Simulation summary

Task: estimate the PBE result for B27 FeB (biaxial ε∥ = +2.4%, (001) plane).
Answer: DOS near EF (about ±0.2 eV) 0.801 states/eV per atom, spin polarization around the Fermi energy -69.20 %, highest spin magnetic moment among all atomic sites 1.267 μ_B and average in-plane stress (tensile positive) 11.39 GPa
Experiment gives unstrained FeB (Pnma) an ordered moment of 1.1 μB (for Fe, 4 K, magnetisation).

Q: What does GFN1-xTB (tight binding) give for SnGe2Si2 in Cm (-1% biaxial strain in the (100) plane)?
A: The E_strained − E_unstrained is 1.986 meV per atom and the average in-plane stress (tensile positive) is -1.307 GPa.

Task: estimate the PBE result for SnSiGe in Cm (+1.6% (100) biaxial strain, out-of-plane dimension fixed) (remark: without LO-TO splitting).
Answer: top zone-centre optical mode 364 cm^-1

Task: estimate the PBE result for HfZr2CrN4 in P4mm (remark: not the ground state).
Answer: mean atomic volume 11.4 A^3/atom

Q: What does revPBE give for rutile SnO2?
A: The directional harmonic mean hole mass ⟨1/mh*⟩⁻¹ is 1.481 m₀.

Q: What does PBE give for TaN in P63/mmc?
A: The DOS near EF (about ±0.2 eV) is 0.259 states/eV per atom.

Task: estimate the SevenNet-0 (machine-learned potential) result for ordered BaZr0.5Ti0.5O3 in P4mm.
Answer: modulus of rigidity (Hill average) 78.92 GPa, E_VRH 197.4 GPa, C11 267.8 GPa, C12 86.66 GPa, C13 80.67 GPa and C33 179.5 GPa

Q: What does GFN1-xTB (tight binding) give for fluorite-type CoSi2 in Fm-3m (-1.5% biaxial strain in the (111) plane)?
A: The mean atomic volume is 13.5 A^3/atom.
Experimentally, unstrained CoSi2 (Fm-3m) has a volume of 12.87 Å³/atom (diffraction).

Q: What does PBEsol give for FeAl in Pm-3m?
A: The ρ is 5.912 g/cm³, the avg. NN distance rNN is 2.472 Å, the unit cell dimension a is 2.855 Å and the ⟨d⟩ from the Fe site to its 8 NNs is 2.472 Å.
Experimentally, it has a density of 5.56 g/cm³ and a = 2.909 Å (CsCl type).

Q: What does PBEsol give for Pd2NiB3 in Cmcm (+2% uniaxial deformation along [010])?
A: The calculated Eg is 0.00 eV.

Task: estimate the PBE result for TiTaGe2Si2 in F222.
Answer: DOS near EF (about ±0.2 eV) 0.289 states/eV per atom

Q: What does rSCAN give for Pt3Au2CuSn6 in P-3m1?
A: The mean atomic volume is 20.8 A^3/atom.

Q: What does PBEsol give for ordered In0.4Al0.6As in R3m?
A: The directional harmonic mean hole mass ⟨1/mh*⟩⁻¹ is 0.133 m₀.

Q: What does LDA give for Hf2N2O in P2/c (remark: doubtful: it includes the strain energy of another functional's geometry)?
A: The formation energy is -2.52 eV per atom.

Q: What does PET-OMat-S (machine-learned potential) give for ordered Ta0.5Nb0.5O2 in I41md?
A: The mean atomic volume is 12.2 A^3/atom.

Q: What does PBEsol give for HfNbO4 in P-4m2?
A: The DOS near EF (about ±0.2 eV) is 0.651 states/eV per atom.